Simulation summary

## Al₆P₅N in P31m
PET-MAD-S 1.6 (machine-learned potential) results
bulk modulus B: 96 GPa

## Ni₃Pd₃GeSi₂ in P3, zinc atom occupying a silicon lattice site (Zn_{Si}) (next to 3 Ni and 6 Pd), substituted fraction x = 1/6
AM05 results
remark: doubtful: it includes the strain energy of another functional's geometry
substitutional energy: 1.41 eV

## hafnium(IV) oxide (HfO₂), (001) film, roughly 8 Å in thickness, outermost Hf sites occupied by Ge
HSE06@PBE results
calculated band gap Eg: 4.33 eV

## hexagonal diamond Si in P63/mmc, (10-10) surface, 6.6 Å film, hydrogen-capped
BLYP results
remark: doubtful: it includes the strain energy of another functional's geometry
surface formation energy with respect to the bulk and H₂ molecules: 0.007 J m-2

## WC-type niobium(III) nitride, neutral oxygen interstitial (Oᵢ), calculated in a cell of 36 atoms
DFT (r2SCAN) results
D(E) averaged from about 0.4 eV below to about 0.4 eV above EF: 0.079 states/eV per atom

## In₃Ni₂ in P3̄m1, (0001) surface plane, 16.1 Å thin film
DFT-PBE results
surface energy: 1.00 J m-2

## R8 germanium, neutral carbon interstitial (Cᵢ), 32-atom supercell, elemental reference states
DFT-PBE results
defect formation energy: 2.64 eV

## delafossite CoPdO₂ in R3̄m, (101̄0) surface plane, 6.6 Å thin film
PW91 results
D(E) averaged from about 0.2 eV below to about 0.2 eV above EF: 0.689 states/eV per atom

## InAu₃ in Pmmn, (100) surface plane, 7.2 Å thin film
DFT-PBE results
average nearest-neighbor distance ⟨dNN⟩: 2.970 Å
film thickness t from the outermost nuclear positions: 5.198 Å
minimum interatomic distance: 2.930 Å

## wurtzite carborundum, boron atom occupying a silicon lattice site (B_{Si}), doped at 1 in 18, biaxially strained by -0.75% in the (0001) plane
MACE-MPA-0+D3(BJ) (machine-learned potential) results
substitutional energy: 1.69 eV

## Ni₃CoSi₈ in Cmmm, neutral nickel vacancy (V_{Ni}) (site 2 of 2), calculated in a cell of 24 atoms
DFT-PBEsol results
D(E) averaged from about 0.4 eV below to about 0.4 eV above EF: 0.269 states/eV per atom

## rock salt silver monochloride in Fm3̄m, (110) surface plane, 21.2 Å thin film
hybrid DFT (HSE06) results
ionization potential: 6.43 eV
experiment: AgCl (Fm-3m): ionisation energy 7.55 eV (UPS)

## SnPb₄Te₅ in R3̄m, (112̄0) surface plane, 9.1 Å thin film
DFT-PBEsol results
electron affinity: 3.97 eV

## Ga₄PAs₂Sb in Pm, neutral gallium vacancy (V_{Ga}) (next to 3 As and 1 Sb), biaxially strained by -2.4% in the (001) plane (ordered-cell indices), supercell of 32 atoms
DFT-PBE results
average outward displacement of the defect's nearest neighbors: -0.376 Å
maximum change in position of a host atom: 0.550 Å

## lanthanum carbide (LaC₂) in Fmmm
DFT (r2SCAN) results
cell volume per atom: 17.1 A^3/atom
experiment: LaC2 (I4/mmm): volume 16.95 Å³/atom (diffraction)

## costibite cobalt sulfoantimonide, (100) surface plane, 7.2 Å thin film
DFT-PBEsol results
workfunction: 4.83 eV

## TaScB₄ in Pmmm, neutral hydrogen interstitial (Hᵢ), calculated in a cell of 24 atoms
DFT-PBEsol results
maximum change in position of a host atom: 0.042 Å

## ordered Ge₀.₅Si₄.₅C₂ in Cm
DFT (r2SCAN) results
lattice parameter a: 15.03 Å
cell length b: 3.394 Å
unit-cell edge length c: 8.459 Å

## In₂Al₃GaN₆ in P3m1, zinc atom occupying a gallium lattice site (Zn_{Ga}), substituted fraction x = 1/4
MACE-MPA-0 (machine-learned potential) results
substitutional energy: 1.27 eV

## ordered Ga₀.₈Al₀.₂As in R3m, neutral arsenic vacancy (V_{As}) (site 4 of 5), calculated in a cell of 40 atoms
DFT-PBEsol results
average outward displacement of the defect's nearest neighbors: -0.234 Å
maximum change in position of a host atom: 0.604 Å

## hexagonal vanadium diboride, oxygen atom occupying a boron lattice site (O_{B}), substituted fraction x = 1/16
DFT-PBE results
D(E) averaged from about 0.4 eV below to about 0.4 eV above EF: 0.408 states/eV per atom

## CdBa₂As₂ in Cmc2₁
PBE+D3 results
calculated band gap Eg: 0.49 eV

## La3GaBr3 in Pm-3m, Cl substituting for Br, 1 in 12
PET-OMat-S (machine-learned potential) results
substitutional energy: -0.51 eV

## MgO in Pm-3n, (001) surface, 6.6 Å film
SevenNet-l3i5 (machine-learned potential) results
surface energy: 2.15 J m-2
experiment: MgO (rock-salt, Fm-3m): surface energy 1.2 J/m² ((001) face)